Formula	Space group	System	Functional	Remark	Result	observed
Ta2MoPd intermetallic	P4/mmm	(110) facet, 9.1 Å film	r²SCAN+SOC	doubtful	density of states within about 0.2 eV of the Fermi level 0.673 states/eV per atom	-
CaTi2O4-type magnesium aluminate	-	Sb at the Mg position, 1 in 10	DFT-PBEsol	-	net spin moment of the cell 1 μB; largest spin moment on one atom 0.196 μB	-
2H beta-gallium selenide	-	Ni at the Ga position, 1 in 16	DFT (LDA)	doubtful: the moment doesn't fit the electron count, so bands are partly filled on this k-mesh	net spin moment of the cell 0.747 μB; largest spin moment on one atom 0.493 μB	-
Ta6Ga5 intermetallic	P63/mmc	neutral Ga vacancy (next to 8 Ta), 44-atom cell, Ta-rich	PET-OMAD-S (machine-learned potential)	-	formation energy 2.5 eV	-
IrCu intermetallic	P4/nmm	(100) facet, 10.8 Å film	r²SCAN+SOC	-	density of states within about 0.2 eV of the Fermi level 0.805 states/eV per atom	-
In2Al6AsSb7	P3m1	Pb substituting for In (next to 3 As and 1 Sb), 1 in 6	DFT-r2SCAN	doubtful	net spin moment of the cell 0.250 μB; largest spin moment on one atom 0.027 μB	-
Ba6Ga2O (barium gallium oxide)	P21/c	-	DFT-HSE06	-	density of states within about 0.4 eV of the Fermi level 0.768 states/eV per atom	-
SnB4O7	Pmn21	Ga substituting for B (site 1 of 2), 1 in 16	rVV10	doubtful: it includes the strain energy of another functional's geometry	substitution energy 2.7 eV	-
monocalcium aluminate	P21/m	Cr at the Al position (site 2 of 2), 1 in 8	DFT-r2SCAN	-	net spin moment of the cell 3 μB; largest spin moment on one atom 2.491 μB	-
UV2O6 (uranium vanadium oxide)	P-31m	-	OFR2	doubtful	density of states within about 0.2 eV of the Fermi level 0.606 states/eV per atom; spin polarisation near the Fermi level 99.99 %	-
MnFeRh4Al2 intermetallic	P4/mmm	-	DFT-r2SCAN	-	density of states within about 0.4 eV of the Fermi level 0.186 states/eV per atom; spin polarisation near the Fermi level 50.79 %; largest spin moment on one atom 3.925 μB	-
SrIr2B2 (strontium iridium boride)	Fddd	neutral Sr vacancy, 30-atom cell, from the pure elements	DFT-r2SCAN	-	formation energy 3.5 eV	-
triclinic strontium magnesium molybdate	-	H at the O position (site 1 of 3), 1 in 24	DFT-PBEsol	-	calculated widest gap near the Fermi level 2.338 eV; calculated gap between filled and empty levels 0.000 eV	undoped Sr2MgMoO6 (P-1): optical gap 2.7 eV (at room temperature, from the onset of optical absorption)
Y2NiGe	P21/m	(010) surface, 8.2 Å film	r²SCAN+rVV10	-	surface energy 1.6 J/m²	-
Sr2PAt	R-3m	neutral antisite At on the Sr sublattice, 28-atom cell	DFT-PBEsol	-	net spin moment of the cell 0.999 μB; largest spin moment on one atom 0.183 μB	-
Li3CuAgO4 (lithium copper silver oxide)	Cm	-	AM05	-	magnetic moment 0.0 μB per atom	-